Simulation summary

compound	symmetry	case	theory	remark	result	expt.
AlGa$_{2}$PAs$_{2}$	I$\bar{4}$m2	(100) face, slab thickness = 5.9 Å	PBE+D3	-	valence band maximum below the vacuum level 5.20 eV	-
Pd3Au2Ag	Amm2	-	PBEsol	-	crystal density 14.48 g/cc; average nearest-neighbor distance 2.786 Å; lattice parameter a 4.640 Å; unit-cell edge length b 2.786 Å; lattice parameter c 14.57 Å; avg. distance from Pd to its 12 NNs 2.810 Å	-
ZrBaTe$_{6}$	Amm2	ultrathin sheet, 2 layers thick	LDA	doubtful	WF 4.70 eV	-
wurtzite AlAs	-	(10$\bar{1}$0) face, slab thickness = 3.5 Å	r²SCAN+D3(BJ)	-	calculated energy gap 2.82 eV	bulk AlAs (F-43m): band gap = 2.16 eV (298 K)
ordered MgS$_{0.5}$Se$_{0.5}$	R$\bar{3}$m	(11$\bar{2}$0) face, slab thickness = 9.4 Å	RPBE	-	EA 3.70 eV	-
ordered In$_{0.75}$Ga$_{0.25}$Se	P1	-	PET-MAD-S 1.6+D3(BJ) (machine-learned potential)	doubtful: it relaxed to a cell whose proportions differ from the given one's by over 8%	bulk modulus B$_{0}$ 29 GPa	-
BiSbTe$_{3}$	-	neutral Bi on the Sb site (Bi$_{\mathrm{Sb}}$) in a sheet, 20-atom simulation cell	HSE06@PBE	-	valence band maximum below the vacuum level 5.32 eV	-
MoRe2Se4	P1	Ru substituting for Re (site 2 of 4), 1 in 8	r2SCAN	-	energy of substitution 0.73 eV	-
AlBN$_{2}$	P3m1	neutral B on the Al site (B$_{\mathrm{Al}}$) (site 2 of 2), -2% biaxial strain in the (0001) plane of the ordered structure, 32-atom supercell, referenced to the pure elements	PET-OMat-S (machine-learned potential)	-	E$_{form}$ -0.18 eV	-
AgLa$_{3}$GeS$_{7}$	P6$_{3}$	neutral La-site vacancy (V$_{\mathrm{La}}$), 24-atom simulation cell	PBEsol	doubtful: the moment doesn't fit the electron count, so bands are partly filled on this k-mesh	calculated widest band gap in the vicinity of the Fermi level 1.508 eV; calculated energy of the lowest unoccupied state relative to the highest occupied state 0.000 eV	undoped AgLa3GeS7 (hexagonal, P63): band gap = 2.5 eV
ZnCdSSe	R3m	(11$\bar{2}$0) face, slab thickness = 4.1 Å	PBE+D3(BJ)	-	valence band maximum below the vacuum level 5.93 eV	-
SnGeSiN$_{4}$	P2$_{1}$/m	(010) face, slab thickness = 7.9 Å	r2SCAN	-	average nearest-neighbor distance 1.771 Å; film thickness t from the outermost nuclear positions 6.781 Å; min. internuclear distance 1.617 Å	-
ReSTe	I-4m2	-	PBE	-	lattice parameter a 7.188 Å; lattice parameter c 10.16 Å	-
AlSb	P3m1	neutral H interstitial (H$_{\mathrm{i}}$), +0.8% biaxial (0001) strain, 36-atom supercell, Al-rich conditions	PBEsol	doubtful	E$_{form}$ 1.15 eV	-
Sn$_{2}$Hf$_{2}$S$_{5}$Se$_{2}$Te	P1	-	LDA	-	density of states within about 0.4 eV of the Fermi energy 0.197 states/eV per atom	-
ferroelectric orthorhombic ZrO$_{2}$	-	-	PBEsol	-	calculated widest band gap in the vicinity of the Fermi level 3.861 eV; calculated energy of the lowest unoccupied state relative to the highest occupied state 3.861 eV	ZrO2 (phase not stated): band gap = 5.8 eV (gate oxide)
CoPdOSe	R3m	(11$\bar{2}$0) face, slab thickness = 9.5 Å	PET-MAD-S 1.6 (machine-learned potential)	-	surface formation energy 0.85 J/m^2	-
InGaAs2	P3m1	(11-20) surface, 8.4 Å film	r²SCAN+D4	doubtful: it includes the strain energy of another functional's geometry	surface formation energy 0.59 J/m^2	-
Al$_{2}$Se$_{3}$	R3	neutral native Al interstitial (Al$_{\mathrm{i}}$), 40-atom simulation cell	PBE+D3	-	calculated energy of the lowest unoccupied state relative to the highest occupied state 0.000 eV	-
AlGaS$_{3}$	C2/m	-	PBEsol	without LO-TO splitting	highest phonon wavenumber at q = 0 (without LO–TO splitting) 402 cm^-1	-
CrLaAsS	P4/nmm	neutral La-site vacancy (V$_{\mathrm{La}}$), 32-atom simulation cell	PBE	-	density of states within about 0.4 eV of the Fermi energy 0.419 states/eV per atom; total magnetic moment per cell 0.001 Bohr magnetons; maximum local spin moment 3.498 Bohr magnetons	-
K$_{5}$RbF$_{6}$	C2/m	-	r2SCAN	-	cell volume per atom 19.4 Å3/atom	-
Bi$_{2}$MnSe$_{4}$	P$\bar{1}$	-	PBE	not the ground state	maximum local spin moment 4.604 Bohr magnetons	Bi2MnSe4 (C2/m): ordered moment = 3.45 μB (single crystal, for Mn, 4.2 K, single-crystal neutron diffraction)
tetragonal Cu$_{3}$Ba$_{2}$YO$_{6}$	-	(101) face, slab thickness = 3.7 Å	r2SCAN	-	WF 3.73 eV	-